DFT results

CrMnFeGa (F4̄3m, #216) by r2SCAN -> volume 12.8 Å³/atom
Ba₃Pd₄In₇ (C2/m, #12) by r2SCAN -> volume 25.3 Å³/atom
VMo₂Ir₃ (Pmmm, #47) by r2SCAN -> volume 14.4 Å³/atom
Ti₃NiN (Cmcm, #63) by r2SCAN -> volume 12.7 Å³/atom
La₂FeCo₂ (Immm, #71) by r2SCAN -> volume 20.2 Å³/atom
BaZn₂Sn₂ (I4/mmm, #139) by r2SCAN -> volume 25.5 Å³/atom; vs measured: BaZn2Sn2 (P4/nmm): volume 24.92 Å³/atom (diffraction)
NaAc₄AuO₈ (Cmmm, #65) by r2SCAN -> volume 16.6 Å³/atom
Y₆SnP₂Te₃ (C2/m, #12) by r2SCAN+rVV10 -> volume 27.0 Å³/atom
C₅H₆N₄ (P1̄, #2) by r2SCAN+rVV10 -> volume 8.9 Å³/atom; vs measured: volume 9.72 Å³/atom (295 K, diffraction)
C₉H₃N₃ (P2₁, #4) by r2SCAN+rVV10 -> volume 12.8 Å³/atom; vs measured: volume 13.44 Å³/atom (173 K, diffraction)
Mn2(SO4)3 (R-3) by r2SCAN+U -> volume 12.8 Å³/atom
KMnTeO6 (P312) by r2SCAN -> volume 14.8 Å³/atom
Mg₄RuPtGe₂ (P6̄m2, #187) by r2SCAN -> volume 17.6 Å³/atom
K₂NaThF₈ (Pmmm, #47) by r2SCAN -> volume 16.3 Å³/atom
Sr₆As₂PTe (P2₁/c, #14) by r2SCAN+rVV10 -> volume 35.7 Å³/atom
Rb2Fe2Cl7 (C2/m) by r2SCAN+U+rVV10 -> volume 32.1 Å³/atom
CsTiSnBr₆ (C2, #5) by r2SCAN+U+rVV10 -> volume 37.7 Å³/atom
C16H16BClFeO3 (P-1) by r2SCAN+rVV10 -> volume 10.1 Å³/atom
SrMgF₄ (strontium magnesium fluoride) (P2₁/c, #14) by r2SCAN -> volume 13.4 Å³/atom; vs measured: SrMgF4 (P21): volume 13.31 Å³/atom (298 K, diffraction)
Ca₆Au₂P (P2₁/c, #14) by r2SCAN -> volume 31.3 Å³/atom
BaSrCuAl (R3m) by r2SCAN+rVV10 -> volume 35.6 Å³/atom
Ca₂Pd₅Ga₅ (Pmmm, #47) by r2SCAN -> volume 17.8 Å³/atom
Ti₃Mo₂Pt (Cmmm, #65) by r2SCAN -> volume 15.5 Å³/atom
SrAlPuO₆ (P3̄1c, #163) by r2SCAN -> volume 14.0 Å³/atom